Calculated properties

We ran r²SCAN+U on a randomly substituted solid solution of Lu0.75Y0.25NiO3 in P21/c and found that its heat of formation is -2.49 eV per atom.
When LaNiBN in P4/nmm is calculated with DFT-r2SCAN, the heat of formation is -1.04 eV per atom.
When cobalt metaborate in C2/c is calculated with r²SCAN+U, the heat of formation is -2.27 eV per atom.
When a randomly substituted solid solution of InAs0.489Sb0.511 in F-43m is calculated with r²SCAN+rVV10, the heat of formation is -0.26 eV per atom.
When Co2SrAs2 in I4/mmm is calculated with DFT-r2SCAN, the heat of formation is -0.61 eV per atom.
We ran DFT-r2SCAN on NbMnSr2O6 in I4/m and found that its heat of formation is -2.96 eV per atom.
We ran r²SCAN+rVV10 on AlICl6 in P21 and found that its heat of formation is -1.10 eV per atom.
We ran r²SCAN+rVV10 on SrFeP in P4/nmm and found that its heat of formation is -0.73 eV per atom.
When a randomly substituted solid solution of V0.25Nb1.75O5 in C2/c is calculated with DFT-r2SCAN, the heat of formation is -2.83 eV per atom.
When Bi3Te2S in P-3m1 is calculated with r²SCAN+rVV10, the heat of formation is -0.23 eV per atom.
We ran DFT-r2SCAN on magnesium chromate(VI) in Cmcm and found that its heat of formation is -2.28 eV per atom. As measured, MgCrO4 (phase not stated) has a formation enthalpy of -318.3 kcal/mol.
We ran DFT-r2SCAN on Fe2BeSi in I4/mmm and found that its heat of formation is -0.17 eV per atom.
When a randomly substituted solid solution of Co1.5Fe0.5MnAl in Fm-3m is calculated with DFT-r2SCAN, the heat of formation is -0.28 eV per atom.
When IrRhBr6 in C2 is calculated with r²SCAN+rVV10, the heat of formation is -0.47 eV per atom.
When a random alloy of GaAs0.927N0.073 in F-43m is calculated with DFT-r2SCAN, the heat of formation is -0.41 eV per atom.
We ran r²SCAN+U on Ti8BaO16 in P-1 and found that its heat of formation is -3.32 eV per atom.
When MoP2O7 in Pa-3 is calculated with r²SCAN+U, the heat of formation is -2.30 eV per atom.
We ran r²SCAN+rVV10 on BiSb3Te6 in R3m and found that its heat of formation is -0.17 eV per atom.
We ran DFT-r2SCAN on platinum(IV) fluoride in Fdd2 and found that its heat of formation is -1.44 eV per atom. When PtF4 (Fdd2) is measured, the formation enthalpy is -681.2 kJ/mol (at 298 K, by solution calorimetry).
We ran r²SCAN+rVV10 on Na2PdCl6 in R-3 and found that its heat of formation is -1.31 eV per atom.
We ran r²SCAN+rVV10 on Eu(NO3)(OH)2 in P21 and found that its heat of formation is -1.49 eV per atom.
We ran DFT-r2SCAN on a randomly substituted solid solution of Ba5Nb2.5Ta1.5O15 in P-3m1 and found that its heat of formation is -3.25 eV per atom.
When a randomly substituted solid solution of Cu3Sb0.375As0.625S4 in I-42m is calculated with DFT-r2SCAN, the heat of formation is -0.29 eV per atom.
We ran r²SCAN+rVV10 on cyclooctasulfur oxide in Pca21 and found that its heat of formation is -0.13 eV per atom.
We ran DFT-r2SCAN on a randomly substituted solid solution of Sr4Hf2.286Ti0.714O10 in I4/mmm and found that its heat of formation is -3.51 eV per atom.
When BaSF in C2/m is calculated with DFT-r2SCAN, the heat of formation is -2.94 eV per atom.
When ReSmBa2O6 in Fm-3m is calculated with DFT-r2SCAN, the heat of formation is -2.87 eV per atom.
When a randomly substituted solid solution of BeTe0.969S0.031 in F-43m is calculated with DFT-r2SCAN, the heat of formation is -0.48 eV per atom.
When a randomly substituted solid solution of Sc0.733Y0.267Si in Cmcm is calculated with DFT-r2SCAN, the heat of formation is -0.85 eV per atom.
When CuMg4O5 in C2/m is calculated with DFT-r2SCAN, the heat of formation is -2.50 eV per atom.
When φ-In2Ag in I4/mcm is calculated with DFT-r2SCAN, the heat of formation is -0.05 eV per atom.
We ran DFT-r2SCAN on Ge5TeSe4 in C2/m and found that its heat of formation is -0.10 eV per atom.